According to DFT-PBEsol, SrAlSnH (P3m1, No. 156) (remark: without LO-TO splitting) has a top zone-centre optical mode of 1267 cm⁻¹.
At the DFT-r2SCAN level, CaHfF6 (Fm-3m) (remark: without LO-TO splitting) shows a top zone-centre optical mode of 641 cm⁻¹.
According to HSE06+D3(BJ), ordered GaSe0.5S0.5 (R3m, No. 160) (+1% uniaxial strain along [1-100], other dimensions held) (remark: without LO-TO splitting) has a top zone-centre optical mode of 355 cm⁻¹. In experiments on unstrained GaSe0.5S0.5 (alloy, layered hexagonal, P63/mmc), the highest zone-centre phonon is 340 cm⁻¹ (Raman spectroscopy).
At the DFT-r2SCAN level, Mg2Zn2S3Te (Amm2, No. 38) (-3.6% uniaxial strain along [010]) (remark: without LO-TO splitting) shows a top zone-centre optical mode of 396 cm⁻¹.
According to SevenNet-0 (machine-learned potential), CaRhSi (P4/nmm) (remark: without LO-TO splitting) has a top zone-centre optical mode of 318 cm⁻¹.
At the DFT-HSE06 level, Ba2CdH6 (Fm-3m, No. 225) (remark: without LO-TO splitting) shows a top zone-centre optical mode of 1238 cm⁻¹.
At the SevenNet-0+D3(BJ) (machine-learned potential) level, KRbHgTe (F-43m, No. 216) (remark: without LO-TO splitting) shows a top zone-centre optical mode of 97 cm⁻¹.
According to DFT-PBEsol, Mg6HgSe3Te4 (R3m, No. 160) (remark: without LO-TO splitting) has a top zone-centre optical mode of 307 cm⁻¹.
At the DFT-PBEsol level, ordered Mg0.5Hg0.5Te (P-4m2, No. 115) (+0.5% biaxial strain in the (001) plane) (remark: without LO-TO splitting) shows a top zone-centre optical mode of 247 cm⁻¹.
According to HSE06+D3, lithium hexachlorohafnate (Li2HfCl6) (P-31m, No. 162) (remark: without LO-TO splitting) has a top zone-centre optical mode of 334 cm⁻¹.
According to PET-OMat-S (machine-learned potential), Ba2ZnIn (P4/mmm, No. 123) (remark: without LO-TO splitting) has a top zone-centre optical mode of 93 cm⁻¹.
At the DFT-PBEsol level, ZnNi2Ga (P4/mmm, No. 123) (remark: without LO-TO splitting) shows a top zone-centre optical mode of 265 cm⁻¹.
According to GFN1-xTB (tight binding), lead diselenide (PbSe2) (I4/mcm, No. 140) (+0.75% uniaxial strain along [100]) (remark: without LO-TO splitting) has a top zone-centre optical mode of 300 cm⁻¹.
At the DFT-HSE06 level, ScRu2P2 (I4/mmm, No. 139) (remark: without LO-TO splitting) shows a top zone-centre optical mode of 525 cm⁻¹.
According to DFT-r2SCAN, In4GaPAs4 (R3m) (+4.5% biaxial strain in the (0001) plane, other dimensions held) (remark: without LO-TO splitting) has a top zone-centre optical mode of 324 cm⁻¹.
At the SevenNet-0 (machine-learned potential) level, Ga6P2As3Sb (P-4m2) (+3% biaxial strain in the (001) plane) (remark: without LO-TO splitting) shows a top zone-centre optical mode of 309 cm⁻¹.